compound  symmetry  experimental value  method  result
orthorhombic cesium chromium triiodide  Pbcn, orthorhombic  -  r2SCAN+U+rVV10  energy above hull 0.0 meV/atom; density 4.80 g/cm³; formation energy with spin-orbit coupling -1.064 eV/atom
orthorhombic Cu₃InO₆ (copper indium oxide)  Cmmm, orthorhombic  -  DFT-r2SCAN  mean electron effective mass 2.30 m_e
triclinic Li₂Mg₂Si₄O₁₁  P-1, triclinic  -  DFT-r2SCAN  shear modulus 48.1 GPa; Young's modulus 121 GPa; Poisson ratio 0.25; density 2.86 g/cm³; hydrostatic bulk modulus 79.4 GPa; universal anisotropy index 2.1
orthorhombic intermetallic Hf₂Zr₃In  Pmc2₁, orthorhombic  -  DFT-r2SCAN  plasma frequency 2.22 eV; rms Fermi velocity 2.11 ×10⁵ m/s; resistivity times mean free path 23.1 ×10⁻¹⁶ Ω m²; lowest plasma frequency 1.97 eV; highest plasma frequency 2.64 eV; resistivity times mean free path along best axis 16.5 ×10⁻¹⁶ Ω m²
tetragonal intermetallic Pd₄Au₃Bi  I4/mmm, tetragonal  -  DFT-r2SCAN  quadrupole coupling size (Bi) 122 MHz; highest NQR line (Bi) 20.4 MHz
tetragonal intermetallic Y₄Mg₃Ga  P4/mmm, tetragonal  -  DFT-r2SCAN  bulk modulus 49 GPa
monoclinic Sr₄NCl₅  C2/m, monoclinic  -  r2SCAN+rVV10  formation energy -2.37 eV/atom
rhombohedral Ta₃CSe₃  R-3, rhombohedral  -  r2SCAN+rVV10  wavelength (dip in reflectance) 580 nm; reflectance (dip in reflectance) 40 %
SrSc2F8  C2/m  -  DFT-r2SCAN  distance to the next valence band 0.28 eV
tetragonal Ca₂RhPtN (calcium rhodium platinum nitride)  P4/mmm, tetragonal  -  DFT-HSE06  calculated band gap 0.00 eV
Ta3WB4  Amm2  -  DFT-r2SCAN  formation energy -0.76 eV/atom
cubic TaTcRuSi (tantalum technetium ruthenium silicide)  F-43m, cubic  -  DFT-r2SCAN  states at Fermi level with spin-orbit coupling 0.05 per eV per atom
CoPO4  Pna21  CoPO4 (Pnma): ordered moment 3.1 μB (for Co, neutron powder diffraction)  r2SCAN+U  largest spin moment within a sphere 2.90 μB; mean spin splitting in the top 1 eV of filled states 0.014 eV; mean spin splitting in the bottom 1 eV of empty states 0.003 eV; best other order less best altermagnet 5.8 meV per magnetic atom
rhombohedral intermetallic Ag₅Zn  R32, rhombohedral  -  DFT-r2SCAN  bulk modulus 104 GPa
hexagonal Zr₅Sn₃O (zirconium tin oxide)  P6₃/mcm, hexagonal  -  DFT-r2SCAN  interband ε2 (0.5 eV) 51; interband ε2 (0.75 eV) 30; interband ε2 (1 eV) 21; interband ε2 (1.25 eV) 19; interband ε2 (1.5 eV) 18; interband ε2 (2 eV) 20
TaNi2B2  Cmc21  -  DFT-r2SCAN  unscreened plasma energy of free electrons 3.48 eV; least unscreened plasma energy over polarisations 2.68 eV; lowest plasmon 22.13 eV; plasmonic quality −ε1/ε2 at 633 nm 0.05; sunlight absorbed by an opaque piece 43 %; daylight through a 10 nm film 24 %